DFT results

Al1 Ga1 In1 O6 Sc1 [#8] by SevenNet-l3i5 (machine-learned potential) → atomic volume 12.2 Å³/atom
cotunnite-type CaH2 [Pnma] by PBE → atomic volume 11.9 Å³/atom; vs observed: volume 12.25 Å³/atom (150 K, diffraction)